Computed values

MgAl2H8, sheet by PBEsol -> lattice constant a 5.223 Å, height between the outermost atoms 6.791 Å
tetragonal ordered Sn0.5Si0.5O2 in I-4, keeping the GeSiO4 lattice by r²SCAN -> calculated smallest direct gap 4.205 eV
tetragonal CdIBr in P4/nmm by PBE -> calculated band gap 0.00 eV
GaAlB2N4 in Cm, -3% biaxial strain in the (100) plane by LDA -> hole mass (harmonic mean over directions) 0.757 m_e
cubic Ba2BiTaO6 in Fm-3m, -0.75% uniaxial strain along [001] by PBE -> lowest optical phonon at the zone centre (negative if imaginary) -138.4 cm⁻¹
hexagonal SnCo6GeSi in P-6 by PBE -> density of states within about 0.2 eV of the Fermi level 1.035 states/eV per atom, spin polarisation near the Fermi level -56.65 %, largest spin moment on one atom 1.079 μB
Mg2Si in Fm-3m by PET-MAD-S 1.6+D3(BJ) (machine-learned potential) -> longitudinal speed of sound in a polycrystal 8.011 km/s, transverse speed of sound in a polycrystal 5.015 km/s, elastic Debye temperature 598.4 K; vs experiment: Debye temperature 578 K (from elastic constants, from measured elastic constants)
cubic potassium niobium oxide, uniaxially strained by +2.4% along [111] by PET-MAD-S 1.6 (machine-learned potential) -> volume 13.0 Å³ per atom; vs experiment: unstrained KNbO3 (P4mm): volume 12.98 Å³/atom (diffraction)
cubic BiCuAg2 in Fm-3m, under 8 GPa by PET-MAD-S 1.6 (machine-learned potential) -> volume 17.9 Å³ per atom
rutile-type magnesium hydride by LDA -> calculated band gap 3.41 eV
monoclinic ordered CdS0.5Se0.25Te0.25 in Cm, (001) in-plane biaxial strain of -3% by PBEsol -> calculated band gap 0.27 eV
MoTe2 (molybdenum ditelluride), sheet by PBE0@PBE -> calculated smallest direct gap 2.317 eV
ε-lutetium(III) sulfide, uniaxially strained by +2% along [11-20] by PBEsol -> hole mass (harmonic mean over directions) 0.480 m_e, energy relative to the unstrained cell 2.027 meV/atom, uniaxial stress, positive in tension 1.494 GPa
Ga2Al2Se3S in P3m1 by LDA -> volume 23.0 Å³ per atom
orthorhombic PbHfSrBaO6 in Pmmm, keeping the BaSrHfTiO6 lattice by PBE (remark: doubtful) -> hole mass (harmonic mean over directions) 0.841 m_e
monoclinic Fe3TlO6 in P2/c by r²SCAN -> magnetic moment 0.00 μB per atom
orthorhombic RbTaO3 (rubidium tantalate) in Amm2 by PBE -> volume 13.7 Å³ per atom; vs experiment: RbTaO3 (C2/m): volume 16.53 Å³/atom (diffraction)
tetragonal MnCuMg6O8 in P4/mmm by PBE+U -> magnetic moment 0.27 μB per atom
rhombohedral NaNO3 (sodium nitrate) in R3m by revTPSS (remark: doubtful: it includes the strain energy of another functional's geometry) -> formation energy -0.84 eV per atom; vs experiment: NaNO3 (R-3c): formation enthalpy -467.85 kJ/mol (298 K)
monoclinic AlSc5N6 in C2/m by HSE06 -> calculated smallest direct gap 1.731 eV
wurtzite indium(III) nitride in P6_3mc, (10-10) in-plane biaxial strain of +1.5% by PBE+D3(BJ) -> lowest optical phonon at the zone centre (negative if imaginary) 80.80 cm⁻¹
trigonal K2Ge2CS in P3m1 by SevenNet-l3i5 (machine-learned potential) -> volume 21.5 Å³ per atom
beta-PbLi in Pm-3m by PBE -> elastic constant C44 14.71 GPa, Poisson's ratio (Hill average) 0.340, longitudinal speed of sound in a polycrystal 2.489 km/s, transverse speed of sound in a polycrystal 1.225 km/s, elastic Debye temperature 144.8 K
Pt in Im-3m by AM05 -> volume 15.1 Å³ per atom; vs experiment: Pt (Fm-3m): volume 15.09 Å³/atom (diffraction)